Simulation summary

We ran r2SCAN+rVV10 on wurtzite-stannite Cu$_2$HgSiS$_4$(120) and found that its surface energy per unit area is 0.41 J/m^2.
We ran r2SCANh on AgCu$_{15}$Ga$_{16}$Te$_{16}$S$_{16}$ (space group #1) and found that its E$_f$ is -0.54 eV atom⁻¹.
When Hf3Ir (space group I-42m) is calculated with DFT-r2SCAN, the modulus of rigidity (G) is 33 GPa and the E is 92 GPa.
We ran DFT-r2SCAN on Cu$_8$Zn$_7$Mo$_{12}$O$_{48}$ (space group #1) and found that its V/N is 12.6 Å³/atom.
We ran r2SCAN+rVV10 on Rb$_3$In$_2$Bi$_3$ (space group #63) and found that its magnetic moment is 0.00 Bohr magnetons per atom.
When GaSn$_2$Bi (space group #122) is calculated with r2SCAN+rVV10, the fully quasi-harmonic mean linear thermal expansivity at room temperature computed with r2SCAN is 6.2 10⁻⁶/K and the percentage of the positive CTE contribution offset by negative-Grüneisen modes at room temperature (r2SCAN) is 29 %.
We ran DFT-r2SCAN on Cu3Ga3Te4Se2 (space group C2) and found that its mass density is 5.82 g/cc, its E$_{hull}$ (compound itself excluded from the hull) is 17 meV/atom and its cohesive energy is 3.26 eV atom⁻¹.
We ran r2SCANh on CdZn$_7$Te$_8$O$_{32}$ (space group #5) and found that its E$_f$ is -1.24 eV atom⁻¹.
We ran DFT-r2SCAN on La$_2$Sc$_2$O$_5$(101) (space group #74) and found that its surface energy per unit area is 1.10 J/m^2.
We ran r2SCANh on CaZn$_7$(O$_2$)$_8$ (space group #148) and found that its mass density is 5.24 g/cc and its E$_{hull}$ (compound itself excluded from the hull) is 219 meV/atom.
We ran DFT-HSE06 on Sr$_3$Ga$_2$O$_6$ (space group #167) and found that its calculated band-gap energy is 4.56 eV.
We ran DFT-r2SCAN on TbSnGe(131) (space group #63) and found that its surface energy per unit area is 0.99 J/m^2.
When the (10-1) surface of Zr5TaN6 (space group C2/m) is calculated with DFT-r2SCAN, the surface energy per unit area is 1.50 J/m^2.
We ran DFT-r2SCAN on TiSnSb (space group #70) and found that its E$_f$ is -0.33 eV atom⁻¹.
We ran r2SCAN+U+rVV10 on LiMnI3 (space group R-3) and found that its V/N is 31.0 Å³/atom.
We ran DFT-r2SCAN on Sn$_5$O$_2$(PO$_4$)$_2$ (space group #2) and found that its magnetic moment is 0.00 Bohr magnetons per atom.
We ran DFT-r2SCAN on BaIr2B2 (space group I4/mmm) and found that its calculated band-gap energy is 0.00 eV.
When CuCdAlTe$_3$ (space group #20) is calculated with r2SCAN+rVV10, the modulus of rigidity (G) is 21 GPa and the E is 55 GPa.
When BaS$_2$ (space group #15) is calculated with evGW0, the calculated band-gap energy is 3.77 eV. Experimentally, BaS2 (C2/c) has a band gap of 2.72 eV (nanostructure, diffuse reflectance).
We ran DFT-r2SCAN on Y$_2$Pd$_5$Au$_5$ (space group #12) and found that its magnetic moment is 0.00 Bohr magnetons per atom.
When NaSr$_2$Ta$_3$O$_9$(11-20) (space group #164) is calculated with DFT-r2SCAN, the WF is 3.12 eV.
We ran r2SCAN+rVV10 on Y$_3$Pd (space group #62) and found that its highest magnetic moment on any atom is 0.07 μ_B, its J$_s$ is 0.07 T and its absolute value of the spin polarization at E$_F$ is 8 %.
When Zr2CuSb3 (space group P-4m2) is calculated with DFT-r2SCAN, the mass density is 7.62 g/cc, the E$_{hull}$ (compound itself excluded from the hull) is 65 meV/atom, the cohesive energy is 4.33 eV atom⁻¹ and the total density of states (TDOS) at E$_F$ is 0.44 per eV per atom.
When Sc2BC2 (space group I4/mmm) is calculated with DFT-r2SCAN, the modulus of rigidity (G) is 78 GPa and the E is 199 GPa.